Relaxed structures from a DFT study of Mg on Zr's site in ZrO2 (P21/c)

They can include metastable forms and reference structures, such as a clean host or a free molecule. Learned potentials proposed many of the starting structures, and made any amorphous part.

A periodic cell (MgO48Zr23, charge +2), relaxed in HSE06 with forces of up to 0.28 eV/Å left:
72
Lattice="6.0144 -5.2253 -5.2696 6.0144 5.2253 -5.2696 3.4302 0 10.5104" pbc="T T T"
O 8.502 0.836 -7.088
Zr 10.205 -0.277 -6.803
Zr 7.317 2.391 -6.37
O 9.013 -1.871 -5.914
O 10.828 1.254 -5.329
O 6.308 -1.318 -5.152
O 11.429 -1.248 -5.172
O 6.167 3.858 -5.21
O 8.041 1.762 -4.42
Zr 4.754 -2.463 -4.161
Zr 10.014 -2.325 -4.131
Zr 9.697 2.907 -4.136
Zr 6.922 0.181 -3.754
Zr 12.123 0.253 -3.758
O 7.995 -3.368 -3.431
O 8.702 -0.873 -3.439
O 5.363 1.283 -2.77
O 10.526 1.37 -2.738
O 5.366 -3.969 -2.64
O 5.778 -1.373 -2.546
O 11.026 -1.307 -2.539
O 5.736 3.808 -2.514
O 8.04 -3.615 -2.15
O 12.928 0.991 -1.952
O 2.499 0.889 -1.802
O 7.704 0.866 -1.829
Zr 4.201 -0.196 -1.566
Zr 9.484 -0.102 -1.592
Zr 14.581 -0.24 -1.543
Zr 6.502 2.392 -1.153
Zr 6.19 -2.818 -1.075
O 8.067 -1.672 -0.876
O 3.03 -1.737 -0.783
O 8.185 3.613 -0.825
O 4.923 1.288 -0.136
O 10.126 1.306 -0.142
O 5.336 -1.274 0.092
O 10.44 -1.275 0.058
O 7.32 -3.667 0.5
O 12.499 1.628 0.741
O 7.273 1.73 0.743
Zr 8.977 -2.462 1.045
Zr 8.966 2.853 1.069
Mg 0.695 -0.082 1.481
Zr 6.098 0.234 1.468
Zr 11.214 0.216 1.498
O 7.739 -0.983 1.712
O 12.833 -1.005 1.891
O 2.585 -0.763 1.889
O 7.767 4.301 1.856
O 9.646 -3.895 2.427
O 9.64 1.333 2.459
O 4.577 1.368 2.473
O 10.056 -1.362 2.684
O 4.966 -1.326 2.741
O 10.106 3.875 2.715
O 6.863 0.89 3.361
Zr 3.498 -0.255 3.692
Zr 8.534 -0.209 3.7
Zr 10.701 -2.785 4.012
Zr 5.665 2.389 4.14
Zr 5.696 -2.825 4.16
O 7.394 -1.718 4.472
O 7.266 3.583 4.495
O 9.39 -3.949 5.121
O 9.198 1.205 5.103
O 4.058 1.273 5.073
O 4.551 -1.273 5.349
O 6.393 1.668 6.006
Zr 8.097 2.801 6.344
Zr 5.228 0.174 6.763
O 6.902 -0.948 7.087
